DFT results

Ga2AlAs3 (P3m1), neutral Li interstitial, 36-atom cell, from the pure elements
functional: DFT (PBEsol)
remark: doubtful: it includes the strain energy of another functional's geometry
ΔEf: -0.1 eV

(112̄0)-oriented InGaNAs surface (P3m1), 5.6 Å thick film
functional: PET-OMAD-S (machine-learned potential)
γ_surf: 0.7 J m⁻²

MnZnSe₂ (P3̄m1)
functional: DFT-LDA
density of states within about 0.2 eV of the Fermi energy: 0.244 states/eV per atom
Fermi-surface average of vF: 3.140 10⁵ m/s
spin polarization ratio near the Fermi energy: 4.72 %
largest local magnetic moment (spin contribution): 4.527 Bohr magnetons

MgCdSe2 (R3m), (11-20) surface, 8.5 Å film
functional: DFT (PBEsol)
average nearest-neighbor distance ⟨dNN⟩: 2.546 Å
slab thickness between the outermost nuclei: 6.908 Å
shortest interatomic distance d_min: 2.514 Å

M'-YTaO₄ (P2/c), N(O) (4-fold site), 12.5% N doping
functional: r2SCAN meta-GGA
a-axis length: 5.075 Å
unit-cell parameter b: 5.485 Å
unit-cell parameter c: 5.429 Å
d_avg (doped site to nearest atom): 1.993 Å
atomic volume change ΔΩ/Ω0: 1.545 %

SnSi₃ (P4̄m2)
functional: rSCAN
volume: 18 Å^3/atom

WMoSe3Te (P3m1), Fe substituting for W, 1 in 4
functional: rev-vdW-DF2
a-axis length: 3.364 Å
unit-cell parameter c: 13.22 Å
average distance from the dopant site to its 6 nearest neighbors: 2.556 Å
atomic volume change ΔΩ/Ω0: -0.317 %

(100)-oriented TaW surface (Cmmm), 11.1 Å thick film
functional: r2SCAN meta-GGA
WF: 4.0 eV

InAlS3 (R3c)
functional: DFT-LDA
remark: doubtful: it includes the strain energy of another functional's geometry
ΔHf: -1.0 eV atom⁻¹

WMoGe₂Si₂, thin (100)-oriented layer, about 8 Å thick, orientation given in the ordered crystal's axes, with vanadium in place of the outermost germanium
functional: DFT (PBE)
density of states within about 0.2 eV of the Fermi energy: 0.778 states/eV per atom
spin polarization ratio near the Fermi energy: 19.87 %
largest local magnetic moment (spin contribution): 0.929 Bohr magnetons

(100)-oriented TaMo surface (Cmmm), 6.5 Å thick film
functional: DFT (PBE)
computed band gap: 0.0 eV

EuAu5 (P6/mmm)
functional: DFT (PBE)
largest local magnetic moment (spin contribution): 6.747 Bohr magnetons
observed: ordered moment 7 μB (single crystal, for Eu, 2 K, saturation magnetisation)

CdHgZn2S4 (P3m1), (11-20) surface, 7.9 Å film
functional: DFT (PBEsol)
E_vac − E_CBM: 4.2 eV

W₂B (I4/mcm), C(B), 25% C doping
functional: DFT (PBE)
density of states within about 0.4 eV of the Fermi energy: 0.555 states/eV per atom

CoAl (R3̄m)
functional: DFT (PBE)
density of states within about 0.2 eV of the Fermi energy: 0.873 states/eV per atom
Fermi-surface average of vF: 3.518 10⁵ m/s
spin polarization ratio near the Fermi energy: -32.00 %
largest local magnetic moment (spin contribution): 0.683 Bohr magnetons

BiSb3 (R3m), (11-20) surface, 4.4 Å film
functional: PBE+D3
remark: doubtful: it includes the strain energy of another functional's geometry
γ_surf: 0.4 J m⁻²